DFT results

1. RuRhPt2Al4 in No. 99, (110) face, 6.5-Å-thick slab: DFT-HSE06 computed bandgap 0.0 eV
2. Sr2CaGeTe4 in P2/m: DFT-HSE06 computed bandgap 2.4 eV
3. Sr2Ca2SbBiO in No. 107, (100) face, 9.5-Å-thick slab: DFT-PBEsol (remark: doubtful: the gap is so narrow that the bands may be crossed or inverted) computed bandgap 0.1 eV
4. Ta4W5 in I4/mmm: DFT-r2SCAN computed bandgap 0.0 eV
5. BeGeSb2 in I-42d, (110) surface, 10.3 Å film: DFT-PBEsol computed bandgap 0.0 eV
6. Fe6PdPt in No. 123: DFT-HSE06 computed bandgap 0.0 eV
7. RhZnSn in No. 216: DFT-HSE06 computed bandgap 0.0 eV
8. NiTeBr in P-1: DFT (LDA) computed bandgap 0.0 eV
9. SrCu4Ga4 in No. 87, (101) face, 7.9-Å-thick slab: DFT-r2SCAN computed bandgap 0.0 eV
10. CrGeO4 in No. 109, (110) face, 6.6-Å-thick slab: DFT-HSE06 (remark: doubtful: the run may have ended in a false, metastable or unconverged electronic or spin state) computed bandgap 0.0 eV
11. MnAg3Se4 in No. 121: DFT-HSE06 computed bandgap 0.0 eV
12. ordered Ga0.8Al0.2As0.8Sb0.2 in No. 160: DFT-HSE06 computed bandgap 0.4 eV
13. UO2F2 in No. 166, two-dimensional structure, 3-layer stack: HSE06+D3(BJ) computed bandgap 5.0 eV
14. MgPt5Al2 in No. 139, (100) face, 8.0-Å-thick slab: DFT-PBEsol computed bandgap 0.0 eV
15. Ba2Pt4InSn in No. 164, (10-10) face, 8.0-Å-thick slab: DFT-r2SCAN computed bandgap 0.0 eV
16. CuAl8, (100)-oriented film, approx. thickness: 8 Å, orientation: {110} (parent cubic basis), substitution: Ga for outermost Al: DFT (LDA) computed bandgap 0.0 eV
17. Y3AlN4 in No. 221: DFT-HSE06 computed bandgap 0.7 eV
18. SrPtIn in No. 189, (10-10) face, 19.7-Å-thick slab: DFT-PBEsol computed bandgap 0.0 eV
19. Sc2NO in C2/c, (110) surface, 9.5 Å film: BEEF-vdW computed bandgap 0.0 eV
20. AgCuAu2Sn2 in No. 67, (010) face, 19.9-Å-thick slab: DFT-HSE06 computed bandgap 0.0 eV
21. Ag2In3 in No. 127, (100) face, 11.2-Å-thick slab: DFT-HSE06 computed bandgap 0.0 eV
22. MgTi3O6 in No. 148, (11-20) face, 7.7-Å-thick slab: HISS computed bandgap 1.3 eV
23. Sr2Cu2ZnO2Se2 in No. 139: r2SCAN+D3(BJ)-ATM computed bandgap 1.2 eV; vs observed: band gap 2.16 eV (powder, diffuse reflectance)
24. Y6CuSe3S2 in No. 12, (010) face, 17.8-Å-thick slab: HISS computed bandgap 0.0 eV